## Sb8Te9 [R-3m, #166]
r2SCAN+D3(BJ) results
remark: doubtful: it includes the strain energy of another functional's geometry
formation energy: -0.1 eV per atom

## TiSiC2 [R3m, #160]
DFT-r2SCAN results
remark: doubtful: it includes the strain energy of another functional's geometry
formation energy: -0.2 eV per atom

## HfZr2Si3C6 [P31m, #157]
SCAN results
remark: doubtful: it includes the strain energy of another functional's geometry
formation energy: -0.1 eV per atom

## CsAg3O2 (cesium silver oxide) [P-3m1, #164]
DFT-PBE results
formation energy: -0.5 eV per atom

## RuNiGeSi [Pm, #6]
DFT (LDA) results
remark: doubtful: it includes the strain energy of another functional's geometry
formation energy: -0.5 eV per atom

## MoGeSi [I4mm, #107]
DFT-PBEsol results
formation energy: -0.4 eV per atom

## Cs2BiVO4 (cesium bismuth vanadium oxide) [C2, #5]
DFT-r2SCAN results
remark: doubtful: it includes the strain energy of another functional's geometry
formation energy: -1.8 eV per atom

## olivine LiCdPO4
DFT-r2SCAN results
remark: doubtful: it includes the strain energy of another functional's geometry
formation energy: -2.3 eV per atom

## InB2Sb3 [P3m1, #156]
DFT (LDA) results
remark: doubtful: it includes the strain energy of another functional's geometry
formation energy: 0.4 eV per atom

## LaYS3 [P3m1]
DFT-PBEsol results
formation energy: -2.1 eV per atom

## inverse perovskite Sr3SnO
DFT-PBE results
formation energy: -1.5 eV per atom

## MgMnSeTe [Pmm2]
DFT-PBEsol results
formation energy: -0.6 eV per atom

## Ga4N3P [Imm2, #44]
PBE+D4 results
formation energy: -0.1 eV per atom

## ScBi2FeO6 (scandium bismuth iron oxide) [R3, #146]
LAK results
remark: doubtful: it includes the strain energy of another functional's geometry
formation energy: -2.1 eV per atom

## CdZn4SSe4 [Imm2, #44]
DFT-PBEsol results
formation energy: -0.7 eV per atom

## Li3V3S5Se [Cm, #8]
DFT-PBE results
remark: doubtful: it includes the strain energy of another functional's geometry
formation energy: -1.1 eV per atom

## HfNbAl3C4 (hafnium niobium aluminum carbide) [P-6m2, #187]
PET-OMat-S (machine-learned potential) results
formation energy: -0.4 eV per atom

## LiBaLaHf3O9 [P3m1, #156]
MACE-MPA-0 (machine-learned potential) results
formation energy: -3.4 eV per atom

## Rb2CdSe2O6 [R-3m, #166]
DFT (LDA) results
formation energy: -1.6 eV per atom

## HfTiTa2O8 [C222]
DFT-PBEsol results
formation energy: -3.0 eV per atom

## Ga4Te2SeS [P3m1, #156]
PET-MAD-S 1.6 (machine-learned potential) results
remark: doubtful: it includes the strain energy of another functional's geometry
formation energy: -0.5 eV per atom

## fluorite HfH2 [Fm-3m]
DFT-PBEsol results
formation energy: -0.6 eV per atom
experiment: HfH2 (I4/mmm): formation enthalpy -142 kJ/mol (H2 reaction calorimetry at 334 K)

## Li2VSe2 (lithium vanadium selenide) [P-4m2, #115]
WC results
remark: doubtful: it includes the strain energy of another functional's geometry
formation energy: -0.8 eV per atom

## chalcopyrite zinc germanium diarsenide [I-42d, #122]
rSCAN results
remark: doubtful: it includes the strain energy of another functional's geometry
formation energy: -0.2 eV per atom
experiment: formation enthalpy -73.2 kJ/mol